Calculated properties

Boltzmann equation in r²SCAN+U, with Mn's mass set to 24.3 predicts that monoclinic MnTi2O2(PO4)2 (P21/c) (temperature: 300, grain: 20, mass of: Mn, mass: 24.3) has a mean width of the phonons, as a share of their frequency, at 300 K by the Boltzmann equation in r2SCAN+U, with one element's mass changed of 2.11 %, a share of the lattice thermal conductivity that is tunnelling between modes at 300 K by the Boltzmann equation in r2SCAN+U, with one element's mass changed of 14.12 %, a share of the heat-carrying phonons' scattering that is by four-phonon collisions at 300 K by the Boltzmann equation in r2SCAN+U, with one element's mass changed of 9.5 % and a free path beyond which half of the heat is carried at 300 K by the Boltzmann equation in r2SCAN+U, with one element's mass changed of 25.1 nm.

HSE06 gives tetragonal MgZnS2 (P-4m2) a calculated band gap of 3.81 eV.

r²SCAN gives Li3MgGa2 (C2/m) a density of 2.96 g/cm³, an energy above competing phases of 53 meV/atom, a cohesive energy of 2.27 eV/atom and a states at Fermi level of 0.26 per eV per atom.

r²SCAN gives tetragonal calcium yttrium aluminate (I4mm) a shear modulus of 116 GPa and a Young's modulus of 287 GPa.

r²SCAN+U predicts that triclinic Au3V2O8 (P-1) has a bulk modulus of 57 GPa.

r²SCAN+rVV10, from the optical spectrum gives hexagonal Ni4InSb (P-6m2) a plasma energy of the free electrons of 4.79 eV.

As measured, AgScO2 (R-3m) has an optical gap of 3.8 eV (powder, diffuse reflectance). G0W0 with the Bethe-Salpeter equation (from r²SCAN) predicts that delafossite AgScO2 (remark: estimated for the indirect exciton, with the direct one at 4.02 eV) has a calculated optical gap by G0W0 and the Bethe-Salpeter equation of 3.41 eV.

r²SCAN, with independent particles gives tetragonal tungsten digermanide (I4/mmm) a film's extinction coefficient k at 365 nm of 3.80 and a film's refractive index n at 365 nm of 3.70.

r²SCAN+rVV10 gives tetragonal PbY2O2 (I4/mmm) a shear modulus of 36 GPa and a Young's modulus of 91 GPa.

Boltzmann equation in r²SCAN+U gives rhombohedral Mg8Mn3O11 (R-3m) (remark: without scattering by spins) a ratio of the best direction's lattice thermal conductivity to the worst's at 300 K by the Boltzmann equation in r2SCAN+U of 1.61, a lattice thermal conductivity in its worst direction at 300 K by the Boltzmann equation in r2SCAN+U of 8.77 W/(m K) and a mean lattice thermal conductivity in r2SCAN+U at 300 K of 12.3 W/(m K).

at 0 K, the Pockels tensor gives triclinic Sb8Se3S9 (P-1) a largest clamped Pockels coefficient r of 0.00 pm/V, a clamped n³r over the permittivity along the field in the best direction of 0.00 pm/V and a largest clamped n³r of 0.00 pm/V.

r²SCAN gives tetragonal DyCo2Ge2 (I4/mmm) a rise of the highest Raman-active line for 1% of linear compression of 14.9 cm⁻¹.

r²SCAN, with independent particles gives monoclinic V5C2 (C2/c) a film's extinction coefficient k at 193 nm of 2.62 and a film's refractive index n at 193 nm of 1.88.

r²SCAN predicts that anti-NiAs-type niobium mononitride has a root-mean-square Fermi velocity of 4.76 10⁵ m/s, a plasma frequency along a of 2.92 eV, a plasma frequency along b of 2.92 eV and a plasma frequency along c of 3.42 eV.

r²SCAN predicts that trigonal LuSnSbO6(11-22) surface (P312) has a surface energy of 1.35 J/m2.

When TiTe2 (P-3m1) is measured, the bulk modulus is 28.6 GPa (1T, CdI2-type trigonal, powder, high-pressure synchrotron XRD). r²SCAN+rVV10 predicts that 1T-titanium(IV) telluride (P-3m1) has a bulk modulus of 31 GPa.

r²SCAN gives rhombohedral Ba2BiSbO6(11-20) surface (remark: may be polar) a surface energy of 1.34 J/m2.

HSEsol gives In3GaSb4 (P-43m) a calculated least direct gap of 0.44 eV, a calculated band gap with spin-orbit coupling of 0.18 eV, a density of 5.78 g/cm³ and an energy above competing phases of 11 meV/atom.

DD-RSH-CAM with spin-orbit coupling gives tetragonal Zn2SiTe4 (I-42m) a calculated band gap of 1.90 eV.

r²SCAN+rVV10 predicts that the (11-20) surface of In4SnSe8 (R3m) has a surface energy of 0.44 J/m2.

r²SCAN predicts that tetragonal SrBe2N2 (I4/mcm) has a calculated least direct gap of 2.46 eV.

r²SCAN+U gives monoclinic Gd2Mo4O15 (P21/c) (remark: the magnetic order is undecided) a largest atomic moment of 6.85 μB, a magnetisation of 0.49 T and a lead of parallel spins over the best other order of 0.0 meV per magnetic atom.

r²SCAN+DMFT at 600 K with no U on the anions predicts that tetragonal Ti4O5 (I4/m) has a weight of the conductivity under 0.5 eV by DMFT, as a share of the bands' of 83 %, a daylight transmittance of a metal's 10 nm film by DMFT of 60 %, a solar absorptance of a flat surface by DMFT of 27.8 %, an absorption coefficient at 5000 nm by DMFT of 37.9 per μm, a reflectance at 5000 nm by DMFT of 88 % and a paramagnet's gap in DMFT's optics of 0.0 eV.

r²SCAN predicts that orthorhombic Mn2Fe3Al3 (Immm) has a volume of 13.1 Å³/atom.